| Compound | Space group | experiment | Functional | Result |
|---|---|---|---|---|
| NaScV3O5 | P2/m | - | r²SCAN+U | ΔEf -2.54 eV per atom |
| vanadia | I213 | V2O5 (Pmmn): smallest direct gap = 2.3 eV (powder, diffuse reflectance) | r2SCAN | theoretical lowest direct bandgap 3.25 eV |
| MnSbS2Br | C2/m | - | PBE | calculated density 4.53 g/cm^3; energy relative to competing phases 23 meV atom⁻¹; cohesion energy 3.32 eV per atom |
| Ti4Fe4H | I4/mmm | - | r2SCAN | net magnetic moment μ 0.30 μ_B/atom |
| RbTe | P-62m | - | PBE | net magnetic moment μ 0.00 μ_B/atom |
| LaCrS3 | Pnma | - | PBE | ΔEf -1.48 eV per atom |
| K3ScCl6 | P21/c | - | r²SCAN+rVV10 | cell volume per atom 28.4 Å3/atom |
| CsGaSe2 | C2/c | - | r2SCAN | net magnetic moment μ 0.00 μ_B/atom |